Computed values

InAl31C16Se8S8 (space group P1) by r²SCANh => computed band gap 2.4 eV
NdIrIn2 (space group Cmcm) by r²SCAN+rVV10 (remark: 4f levels left out) => computed band gap 0.0 eV
In7RuV8O32 (space group C2/m) by HSE06 => computed band gap 2.2 eV
tetragonal Rh2V3 (space group I4/mmm) by r2SCAN => computed band gap 0.0 eV
rhombohedral RuSn3Zr12O32 (space group R3m) by HSE06 => computed band gap 3.3 eV
triclinic Sn3Ti16MnO40 (space group P1) by HSE06 => computed band gap 2.6 eV
tetragonal Al2Ba4Te2S5 (space group P4/mbm) by r2SCAN => computed band gap 3.1 eV
orthorhombic Al4PbCaO8 (space group Imm2) by HSE06 => computed band gap 5.3 eV
Pb2TeO5 (space group C2/c) by DD-r²SCANH with spin-orbit coupling => computed band gap 3.9 eV
cubic GaGd3O (space group Pm-3m) by HSE06 => computed band gap 0.0 eV
Mg16Zn8TeSe15S8 (space group P1) by r²SCANh => computed band gap 3.6 eV
orthorhombic YSBr (space group Pmmn) by HSE06 => computed band gap 3.9 eV
tetragonal ordered Cd0.5Zn0.5S (space group P-4m2) by HSE06 => computed band gap 2.6 eV
tetragonal MoLa2O6 (space group I41/acd) by HSE06 => computed band gap 3.9 eV [lab value: optical gap = 3.65 eV (at an unstated temperature, by reflection spectroscopy, on a powder)]
tetragonal ZnGd2 (space group I4/mmm) by r2SCAN => computed band gap 0.0 eV
orthorhombic Sc2CaS4 (space group Pnma) by r²SCAN+rVV10 => computed band gap 1.6 eV